formula; symmetry; case; expt.; theory; theoretical band gap Eg [eV]
PbZn5S6; P3m1; -; -; DFT (PBEsol); 0.51
MgAg2SiS4; I-4; -; -; optB88-vdW; 1.75
wurtzite AlN; P63mc; -; band gap 6.0 eV (hexagonal); hybrid DFT (HSE06); 5.70
HfSiO4; Cmmm; -; HfSiO4 (amorphous): band gap 6.0 eV; hybrid DFT (HSE06); 3.60
HfNb2C2Si; P3m1; -; -; DFT (r2SCAN); 0.00
MgCu2O3; Pmmn; -3% biaxial strain in the (001) plane; unstrained MgCu2O3 (Pmmn): band gap 1.0 eV; DFT (PBEsol); 0.00
Sr2TiSnO6; P4/mmm; -; -; hybrid DFT (HSE06); 3.36
Pb3HfTi2O9; P4mm; -; -; hybrid DFT (HSE06); 3.07